We ran r2SCAN meta-GGA on β-tungsten and found that its longitudinal speed of sound in a polycrystal is 5.217 km/s, its transverse speed of sound in a polycrystal is 2.789 km/s and its elastic Debye temperature is 366.6 K. In the lab, W (Im-3m) shows a transverse speed of sound of 2.86 km/s (298 K) and a Debye temperature of 383 K (compiled low-temperature limit). In the lab, W (Pm-3n) shows a longitudinal speed of sound of 4.907 km/s (film, picosecond ultrasonics).